DFT results

formula & space group & system & theory & volume [A^3/atom] & experiment \\
\hline
orthorhombic RbGa$_{4}$As$_{2}$ & Cmce, #64 & - & r²SCAN+rVV10 & 25 & - \\
hexagonal TiMoBe$_{4}$C$_{4}$ & P6$_{3}$/mmc, #194 & - & r²SCAN & 8 & - \\
orthorhombic diprotactinium pentoxide (Pa$_{2}$O$_{5}$) & Pbam, #55 & - & r²SCAN & 17 & - \\
monoclinic AgAuP$_{3}$ & C2/m, #12 & - & r²SCAN+rVV10 & 19 & - \\
orthorhombic MgBeSi$_{2}$N$_{4}$ & Pmn2$_{1}$, #31 & - & r²SCAN & 9 & - \\
AgAlSe2 & R-3m & - & r²SCAN & 20 & AgAlSe2 (I-42d): volume 23.83 Å³/atom (diffraction) \\
Rb2Pb2Se3 & C2/c & - & r²SCAN+rVV10 & 37 & - \\
rhombohedral CaNi$_{3}$ & R$\bar{3}$m, #166 & - & r²SCAN+rVV10 & 14 & - \\
KNiCoF6 & P42/mmc & - & r²SCAN+U & 13 & - \\
hexagonal La2O3 & P-3m1 & no spin & PBE & 17 & La2O3 (Ia-3): volume 18.62 Å³/atom (diffraction) \\
monoclinic CrCl & P2/c, #13 & - & r²SCAN+U & 21 & - \\
cubic Tm$_{3}$Mg$_{5}$Pd$_{8}$ & Pm$\bar{3}$m, #221 & - & r²SCAN & 18 & - \\
orthorhombic KFe$_{4}$Se$_{4}$ & Amm2, #38 & - & r²SCAN+rVV10 & 23 & - \\
monoclinic ScZr$_{3}$Cl$_{4}$ & C2/m, #12 & - & r²SCAN+D4 & 23 & - \\
chalcopyrite TlAgS$_{2}$ & - & - & HSE06 & 26 & - \\
MgS2O6 & R-3 & - & PBE & 14 & - \\
Ba$_{3}$AsI$_{3}$ perovskite & - & - & r²SCAN & 47 & - \\
monoclinic Li$_{2}$MnClF$_{4}$ & C2/m, #12 & - & r²SCAN & 13 & - \\
VFe3 & P4/mmm & - & r²SCAN & 12 & - \\
Cs3Ac2Br9 & P321 & - & PBE & 49 & - \\
L12 TiPt$_{3}$ & Pm$\bar{3}$m, #221 & - & r²SCAN & 15 & volume 14.80 Å³/atom (diffraction) \\
monoclinic Ti$_{9}$O & C2/m, #12 & - & PBE & 16 & - \\
orthorhombic Rb$_{2}$NiAs$_{2}$ & Cmcm, #63 & - & r²SCAN & 31 & - \\
tetragonal Li$_{2}$SrSiS$_{4}$ & I$\bar{4}$2m, #121 & - & PBE & 21 & - \\
triclinic CuCo$_{4}$O$_{5}$ & P$\bar{1}$, #2 & - & r²SCAN+U & 10 & - \\
monoclinic lanthanum disulphide & - & - & vdW-DF-cx & 22 & LaS2 (Pnma): volume 22.93 Å³/atom (diffraction) \\
orthorhombic MoTa$_{3}$CN$_{3}$ & No. 25 & - & r²SCAN+rVV10 & 11 & - \\
tetragonal TlCu$_{2}$S$_{2}$ & I4/mmm, #139 & - & r²SCAN+rVV10 & 19 & volume 19.09 Å³/atom (diffraction) \\
triclinic Ca$_{2}$Ni$_{5}$O$_{12}$ & P$\bar{1}$, #2 & - & r²SCAN+U & 11 & - \\
triclinic CsIn$_{2}$NbSe$_{6}$ & P1, #1 & - & HSEsol & 31 & - \\
BaTaSe3 & P63/mmc & - & PBE & 27 & - \\
SrGeRuO5 & C2/c & - & r²SCAN & 13 & - \\